DFT results

crystal, symmetry, system, method, remark, result, lab value
Zr₅VN₆, C2/m, -, MACE-MPA-0 (machine-learned potential), -, volume 11.8 Å3/atom, -
2H-CuInO₂, -, -, DFT (PBEsol), -, bulk modulus B 135 GPa, -
β-WP₂, -, -1% uniaxial strain along [010], DFT (PBE), -, unit-cell parameter a 3.194 Å; lattice parameter b 11.10 Å; cell parameter along the c axis 5.016 Å; ρ_calc 9.177 g/cm^3; mean nearest-neighbour distance 2.272 Å; distance from phosphorus to the closest atom in its first coordination shell 2.165 Å, "WP2 (beta, orthorhombic, Cmc21): a = 3.165, c = 4.973 Å (Cmc21 setting, on the paper's own axes); unstrained WP2 (MoP2 type, Cmc21): density = 9.17 g/cm³"
TaMo₂CN₂, Cm, +1.6% biaxial strain in the (100) plane, DFT (PBEsol), -, unit-cell parameter a 7.524 Å; lattice parameter b 2.945 Å; cell parameter along the c axis 5.831 Å; ρ_calc 10.88 g/cm^3; mean nearest-neighbour distance 2.182 Å; distance from carbon to the closest atom in its first coordination shell 2.178 Å, -
Ta₅VB₄, P3̄m1, -, DFT (PBE), -, volume 13.3 Å3/atom, -
WSeTe, -, atomically thin sheet, PW91, -, calculated smallest direct gap 1.191 eV, -
YScGa₂O₆, P2₁/c, -3% biaxial strain in the (001) plane, GLLB-SC, -, direction-averaged hole mass mh (harmonic mean) 1.550 m_0, -
colquiriite-type LiCaVF₆, P3̄1c, -, LDA+U, -, volume 11.8 Å3/atom, -
ordered Cd₀.₅Zn₀.₅Te, R3m, -, Stillinger-Weber (force field), without LO-TO splitting, highest optical phonon frequency at Γ 265 cm⁻¹, -
Pb₄Zr₂Sb₂O₁₃, Imm2, -1.2% uniaxial strain along [100], PBE0@PBE, -, calculated smallest direct gap 4.206 eV, -
D022 MoAl₃, -, -, EAM (force field), doubtful: it relaxed to a cell whose proportions differ from the given one's by over 8%, modulus of rigidity (Hill average) 20.03 GPa; E_Hill 53.50 GPa; elastic modulus C11 75.53 GPa; elastic modulus C12 47.48 GPa; elastic modulus C13 44.50 GPa; elastic modulus C33 66.28 GPa, -
NiAu, C2/m, -, DFT (PBE), -, density of electronic states g(E) within roughly 0.2 eV on either side of the Fermi level 1.227 states/eV per atom; spin polarisation near the Fermi level -66.11 %; largest local spin magnetic moment μ_spin 0.482 μB, -
In2PAs, P3m1, -, DFT-LDA, -, volume 26.3 Å3/atom, -
ordered Cs₀.₅Rb₀.₅, P4/mmm, -2.4% biaxial strain in the (001) plane, DFT (PBE), doubtful, volume 103.7 Å3/atom, -
MoHf2C3, P63mc, -, DFT (PBEsol), -, unit-cell parameter a 3.561 Å; cell parameter along the c axis 15.61 Å; ρ_calc 9.472 g/cm^3; mean nearest-neighbour distance 2.055 Å; distance from hafnium to the closest atom in its first coordination shell 2.117 Å; maximum first-shell bond length around hafnium 2.300 Å, -
Ge13C3, Cm, -, DFT (PBEsol), doubtful: it includes the strain energy of another functional's geometry, ΔHf 0.44 eV atom⁻¹, -
HfZrGeSiO₈, P1̄, -, DFT (PBE), doubtful: it includes the strain energy of another functional's geometry, ΔHf -2.65 eV atom⁻¹, -
CdMgTe2, P-4m2, -, DFT (PBE), -, ΔHf -0.67 eV atom⁻¹, -
WMoSeTe₃, P3m1, -3% biaxial strain in the (0001) plane, rev-vdW-DF2, -, calculated smallest direct gap 0.943 eV, -
α-AgF2, Pbca, +1% biaxial strain in the (001) plane, rev-vdW-DF2, -, volume 14.2 Å3/atom, unstrained AgF2 (Pbca): volume = 13.80 Å³/atom (diffraction)
ordered Hf₀.₅Zr₀.₅S₂, P3̄m1, -1.2% biaxial strain in the (0001) plane, PBE+D3(BJ), -, lattice strain perpendicular to the (0001) planes 0.451 %, -
Cs₂PbSnBr₆, Fm3̄m, +0.8% uniaxial strain along [001], DFT-LDA, -, direction-averaged hole mass mh (harmonic mean) 0.057 m_0; strain energy per atom 0.490 meV per atom; applied uniaxial stress (σ > 0 for tension) 0.506 GPa, -
Sn₂ZnF₆, Immm, -, PET-MAD-S 1.6 (machine-learned potential), doubtful: it includes the strain energy of another functional's geometry, ΔHf -2.37 eV atom⁻¹, -
CaAl₂HfO₆, P4/mmm, -, DFT (r2SCAN), -, volume 9.7 Å3/atom, -